Computed values

tetraindium triselenide (#58), gap: HSE06, wavelength: 589, thickness: 500 by r2SCAN+rVV10 with independent particles and HSE06's gap, at long wavelengths => long-wave refractive index by independent particles 3.54, long-wave birefringence by independent particles 0.583
AuInSe2 (#121), gap: G0W0, wavelength: 248, thickness: 500 by r2SCAN with independent particles and G0W0's gap, at long wavelengths => long-wave refractive index by independent particles 2.62, long-wave birefringence by independent particles 0.051
Cd3ZnTe4 (P-43m), gap: own, wavelength: 589, thickness: 500 by r2SCAN with independent particles and HSEsol's gap, at long wavelengths => long-wave refractive index by independent particles 2.72, long-wave birefringence by independent particles 0.000
Sr2Cu2CoO2Se2 (#139), gap: HSE06, wavelength: 193, thickness: 500 by r2SCAN+rVV10 with independent particles and HSE06's gap, at long wavelengths => long-wave refractive index by independent particles 2.52, long-wave birefringence by independent particles 0.023
warwickite MgScO(BO3), gap: G0W0, wavelength: 589, thickness: 500 by r2SCAN with independent particles and G0W0's gap, at long wavelengths => long-wave refractive index by independent particles 1.71, long-wave birefringence by independent particles 0.014
lanthanum stannate (#227), gap: HSE06, wavelength: 589, thickness: 500 by r2SCAN with independent particles and HSE06's gap, at long wavelengths => long-wave refractive index by independent particles 1.98, long-wave birefringence by independent particles 0.000
rhombohedral perovskite lanthanum aluminium oxide, gap: HSE06, wavelength: 589, thickness: 500 by r2SCAN with independent particles and HSE06's gap, at long wavelengths => long-wave refractive index by independent particles 2.02, long-wave birefringence by independent particles 0.016 [expt.: refractive index = 2 (at 1240 nm, spectroscopic ellipsometry)]
Ba3Hf2O7 (#139), gap: HSE06, wavelength: 589, thickness: 500 by r2SCAN with independent particles and HSE06's gap, at long wavelengths => long-wave refractive index by independent particles 1.981, long-wave birefringence by independent particles 0.023
TiV2O4 (#227), gap: HSE06, wavelength: 589, thickness: 50 by r2SCAN+U with independent particles and HSE06's gap, at long wavelengths => long-wave refractive index by independent particles 2.48, long-wave birefringence by independent particles 0.011
Bi2Ga4O9 (Pbam), gap: own, wavelength: 580, thickness: 500 by r2SCAN with independent particles and r2SCANh's gap, at long wavelengths => long-wave refractive index by independent particles 2.023, long-wave birefringence by independent particles 0.029 [expt.: refractive index = 2.172 (at 580 nm, greatest principal value, prism method)]
Zn2PN3 (Cmc21), gap: HSE06, wavelength: 589, thickness: 500 by r2SCAN with independent particles and HSE06's gap, at long wavelengths => long-wave refractive index by independent particles 2.14, long-wave birefringence by independent particles 0.008
crednerite CuMnO2, gap: HSE06, wavelength: 589, thickness: 50 by r2SCAN+U with independent particles and HSE06's gap, at long wavelengths => long-wave refractive index by independent particles 2.40, long-wave birefringence by independent particles 0.419
In2V2O7 (#12), gap: HSE06, wavelength: 589, thickness: 500 by r2SCAN+U with independent particles and HSE06's gap, at long wavelengths => long-wave refractive index by independent particles 2.275, long-wave birefringence by independent particles 0.741
AgBiW2O8 (C2/m), gap: own, wavelength: 589, thickness: 500 by r2SCAN with independent particles and r2SCANh's gap, at long wavelengths => long-wave refractive index by independent particles 2.28, long-wave birefringence by independent particles 0.108
Ti3GeO8 (#65), gap: HSE06, wavelength: 589, thickness: 500 by r2SCAN+rVV10 with independent particles and HSE06's gap, at long wavelengths => long-wave refractive index by independent particles 2.33, long-wave birefringence by independent particles 0.163
MnFeO3 (#73), gap: own, wavelength: 614, thickness: 200 by r2SCAN+U with independent particles and r2SCAN+U's gap, at long wavelengths => long-wave refractive index by independent particles 2.51, long-wave birefringence by independent particles 0.047